{"formula": "Tl3SbSe3", "sg": "R3m", "xc": "optB86b-vdW", "calculated band gap [eV]": 0.43}
{"formula": "monoclinic Pb8Te7I2", "sg": "Cm", "xc": "GGA-PBEsol", "energy of formation [eV/atom]": -0.38}
{"formula": "orthorhombic Na4O3", "sg": "Pmna", "xc": "GGA-PBE", "density [g/cm³]": 2.27, "cohesive energy [eV/atom]": 3.02}
{"formula": "tetragonal Ga3Mn5Ca2", "sg": "I4/mmm", "xc": "r²SCAN", "energy of formation [eV/atom]": -0.29}
{"formula": "trigonal TiRb2F6", "sg": "P-3m1", "xc": "r²SCAN", "density [g/cm³]": 3.84, "cohesive energy [eV/atom]": 4.81, "measured": "density = 3.6 g/cm³"}
{"formula": "tetragonal In2TlCsTe4", "sg": "I422", "xc": "HSEsol", "volume [Å³/atom]": 35.0}
{"formula": "orthorhombic AlFeF5", "sg": "Immm", "xc": "GGA-PBE", "volume [Å³/atom]": 12.3, "measured": "volume = 11.71 Å³/atom (diffraction)"}
{"formula": "tetragonal Co4ZrGe2", "sg": "P42/mnm", "xc": "r²SCAN", "largest atomic moment [μB]": 1.68, "magnetisation [T]": 0.79, "size of the spin polarisation at Fermi level [%]": 26, "lead of parallel spins over the best other order [meV per magnetic atom]": 32}